First-principles data

## GaAl3N3P (Cm, #8), (010) biaxial strain, ε = +1.5%
DFT (r2SCAN) results
remark: without LO-TO splitting
ω_max(Γ): 647 cm⁻¹

## Zn2STe (P3m1), -1.5% uniaxial strain along [0001]
N12 results
calculated energy band gap: 0.57 eV
expt.: unstrained ZnS0.5Te0.5 (alloy): band gap 2.36 eV

## NbAl2Mn3 (P4/mmm, #123)
HISS results
net magnetic moment μ: 1.52 μ_B/atom

## YHI2 (P63/mmc, #194)
HSE06+D3(BJ) results
calculated energy band gap: 3.54 eV

## Zr3TaC (Pm-3m, #221)
SevenNet-l3i5 (machine-learned potential) results
longitudinal sound speed in the polycrystalline material: 5.064 km s⁻¹
polycrystalline transverse sound velocity: 2.454 km s⁻¹
Debye temperature ΘD from the average sound velocity: 304.9 K

## V4C2AsSe (P-6m2)
HSE12s+SOC results
calculated energy band gap: 0.00 eV

## W5Ag (Cmmm, #65)
HISS results
remark: without LO-TO splitting
ω_max(Γ): 219 cm⁻¹

## selenium (C2221, #20)
r2SCAN+D3(BJ) results
Γ-point frequency of the computational cell's topmost phonon branch: 297.0 cm⁻¹

## AlGaV2O8 (Cm, #8)
DFT (r2SCAN) results
Γ-point frequency of the computational cell's topmost phonon branch: 974.5 cm⁻¹
mixing energy relative to AlVO4 and GaVO4 in the C2/m structure: 5.088 meV per atom

## cadmium cyanamide (R-3m, #166)
DFT (r2SCAN) results
remark: without LO-TO splitting
ω_max(Γ): 2042 cm⁻¹

## Mg2CuInSe4 (I-42m), on the lattice of Mg2CuGaSe4
evGW@r2SCAN results
calculated energy band gap: 1.98 eV

## wurtzite InP (P63mc), -2.4% biaxial strain in the (11-20) plane, other dimensions held
DFT (r2SCAN) results
total energy per atom referenced to zero strain: 15.74 meV per atom
avg. in-plane stress (+ = tension): -4.269 GPa

## Mg2CdZnSe2S2 (C2, #5)
hybrid DFT (HSE06) results
calculated minimum direct band gap: 2.990 eV

## Pd2B (Pnnm, #58), (100) biaxial strain, ε = -1.2%
DFT (r2SCAN) results
calculated energy band gap: 0.00 eV

## C40 VSi2 (P6222), -1.2% uniaxial strain along [11-20]
DFT-PBEsol results
volume per atom: 12.3 Å³/atom
expt.: unstrained VSi2 (P6422): volume 12.82 Å³/atom (diffraction)

## HfTi3C2N2 (P4/mmm, #123)
DFT (LDA) results
calculated energy band gap: 0.00 eV

## La2AuSi (Amm2)
N12 results
volume per atom: 25.9 Å³/atom

## Mg2Ir2Al (Immm)
MACE-MPA-0 (machine-learned potential) results
lowest q = 0 optical phonon frequency ν_opt (minus sign if imaginary): 71.28 cm⁻¹

## aluminum phosphide (P42/mnm, #136)
DFT-PBEsol results
remark: without LO-TO splitting
ω_max(Γ): 460 cm⁻¹

## VNbP2 (P-3m1, #164)
DFT-PBEsol results
ΔHf: -0.97 eV atom⁻¹

## TiNbMo2 (Pm, #6)
PET-OMat-S (machine-learned potential) results
lowest q = 0 optical phonon frequency ν_opt (minus sign if imaginary): 156.3 cm⁻¹

## Pt3Tl (Pm-3m, #221)
DFT (r2SCAN) results
volume per atom: 16.8 Å³/atom

## Al5NP3As (R3m, #160)
MACE-MPA-0 (machine-learned potential) results
lowest q = 0 optical phonon frequency ν_opt (minus sign if imaginary): 63.60 cm⁻¹

## CdTlAs3O6 (R3, #146)
DFT (r2SCAN) results
calculated minimum direct band gap: 3.306 eV

## K2PBr5 (C2, #5)
DFT-PBEsol results
⟨ε∞⟩: 3.127
directionally averaged long-wavelength refractive index: 1.768

## WMoSe4 (R3m, #160)
r2SCAN+rVV10 results
remark: without LO-TO splitting
ω_max(Γ): 354 cm⁻¹

## PbCd3Se2S2 (C2), +4.5% shear strain between [001] and [010]
DFT-PBEsol results
lowest q = 0 optical phonon frequency ν_opt (minus sign if imaginary): 33.53 cm⁻¹
⟨ε∞⟩: 7.253
directionally averaged long-wavelength refractive index: 2.693

## orthorhombic silicon diselenide, at p = 0.5 GPa
r2SCAN+D3(BJ) results
cell parameter a: 5.858 Å
length of lattice vector c: 5.817 Å
density: 3.820 g cm⁻³
mean nearest-neighbour distance: 2.278 Å
shortest bond length from Si to its first coordination sphere: 2.278 Å
distance from Si to its farthest first-shell neighbor: 2.278 Å
expt.: SiSe2 (Ibam): a = 5.998 Å (structure determination, on the paper's own axes); SiSe2 (Ibam) at ambient pressure: density 3.65 g/cm³

## BeZn3TeS3 (R3m)
GAM results
harmonic average of the effective mass of holes over crystal directions: 0.449 m_0
modulus of rigidity (Hill average): 33.67 GPa
polycrystalline Young's modulus (Hill): 84.62 GPa
elastic modulus C11: 107.2 GPa
elastic modulus C12: 35.95 GPa

## SrH2CdO2Cl2 (P3m1, #156)
TPSS results
volume per atom: 17.1 Å³/atom

## MgTiAuPd (F-43m, #216)
rVV10 results
elastic modulus C44: 55.69 GPa
Voigt-Reuss-Hill Poisson ratio ν_VRH: 0.354
longitudinal sound speed in the polycrystalline material: 4.325 km s⁻¹
polycrystalline transverse sound velocity: 2.056 km s⁻¹
Debye temperature ΘD from the average sound velocity: 267.6 K

## MgNi2P2 (I4/mmm, #139)
SCAN results
remark: doubtful: it includes the strain energy of another functional's geometry
ΔHf: -0.58 eV atom⁻¹